{"compound": "Al2 Hf1 O6 Pb1", "space_group": "No. 121", "method": "HSE06@PBE", "calculated minimum vertical band gap [eV]": 4.630}
{"compound": "PtNi", "space_group": "R-3m", "method": "LDA", "V/N [Å3/atom]": 13}
{"compound": "YCl (yttrium monochloride)", "space_group": "No. 186", "method": "r2SCAN+D3(BJ)", "volumetric mass density [g/cm^3]": 3.991, "average nearest-neighbor distance [Å]": 2.698, "unit-cell edge length a [Å]": 3.580, "c-axis lattice parameter [Å]": 9.323, "shortest interatomic distance involving Y [Å]": 2.698}
{"compound": "LiMg6GaO8", "space_group": "P4/mmm", "system": "+2% uniaxial strain along [110]", "method": "HSE06@PBE", "calculated band-gap energy [eV]": 4.0}
{"compound": "C1 O8 Ti3", "space_group": "No. 160", "method": "PBEsol", "E_f [eV atom⁻¹]": -2.5}
{"compound": "S3 Sb4 Se3", "space_group": "No. 31", "system": "biaxially strained by -1.6% in the (010) plane", "method": "LDA", "direction-averaged hole mass mh (harmonic mean) [m₀]": 0.560, "strain energy [meV per atom]": 3.513, "direction-averaged in-plane stress σip (positive for tension) [GPa]": -1.433}
{"compound": "In2GaSb3", "space_group": "Imm2", "method": "PET-MAD-S 1.6 (machine-learned potential)", "remark": "without LO-TO splitting", "top zone-centre optical mode [cm-1]": 203}
{"compound": "Hg2 Se1 Te4 Zn3", "space_group": "No. 44", "method": "r2SCAN+D4", "calculated band-gap energy [eV]": 0.6}
{"compound": "C", "space_group": "Fd-3m", "system": "+0.5% biaxial strain in the (001) plane", "method": "HSE06", "calculated band-gap energy [eV]": 5.2, "measured": "unstrained C (diamond, Fd-3m): band gap 5.5 eV (298 K)"}
{"compound": "NaTaO3 (sodium metatantalate)", "space_group": "No. 38", "method": "LDA", "E_f [eV atom⁻¹]": -2.9, "measured": "NaTaO3 (orthorhombic perovskite, Pnma): formation enthalpy -1378 kJ/mol (powder, 298 K, oxide melt solution calorimetry with thermochemical cycle)"}
{"compound": "Fe3 Mn2 Ni4 Pd1", "space_group": "No. 99", "method": "PBE", "V/N [Å3/atom]": 12}
{"compound": "rutile HfO2", "space_group": "P42/mnm", "system": "+1% biaxial strain in the (001) plane", "method": "PBE", "unit-cell edge length a [Å]": 4.908, "c-axis lattice parameter [Å]": 3.205, "volumetric mass density [g/cm^3]": 9.054, "average nearest-neighbor distance [Å]": 2.097, "minimum first-shell distance around O [Å]": 2.097, "longest O–neighbour distance in the first coordination sphere [Å]": 2.118, "measured": "unstrained HfO2 (tetragonal, P42/nmc): density 10 g/cm³"}
{"compound": "Mg2Pt3O8", "space_group": "P63mc", "method": "PET-OMAD-S (machine-learned potential)", "compression modulus [GPa]": 135}
{"compound": "Fe3Sn", "space_group": "Fm-3m", "method": "PBE", "electronic density of states near the Fermi level (within about 0.2 eV) [states/eV per atom]": 0.897, "mean Fermi velocity ⟨vF⟩ [10⁵ m/s]": 3.267, "spin polarization near the Fermi level [%]": -45.29, "maximum local spin moment [μ_B]": 2.598, "GH [GPa]": 39.15, "isotropic Young's modulus in the Voigt–Reuss–Hill (VRH) scheme [GPa]": 107.7, "measured": "Fe3Sn (P63/mmc): ordered moment 2.2 μB (for Fe, saturation magnetisation)"}
{"compound": "Ta2O5 (ditantalum pentoxide)", "space_group": "No. 55", "method": "PBEsol", "calculated minimum vertical band gap [eV]": 2.940, "measured": "Ta2O5 (Amm2): band gap 4.0 eV (powder, diffuse reflectance)"}
{"compound": "O9 Se1 W2", "space_group": "No. 123", "system": "under 4.5 GPa", "method": "PW91", "remark": "doubtful", "electronic density of states near the Fermi level (within about 0.4 eV) [states/eV per atom]": 0.286}